How well do first-principles methods describe C6H7Cl2N (P-1)?

Volume
- lab: 10.85 Å³/atom (133 K, diffraction)
- calculated, r2SCAN+rVV10: 10.43 Å³/atom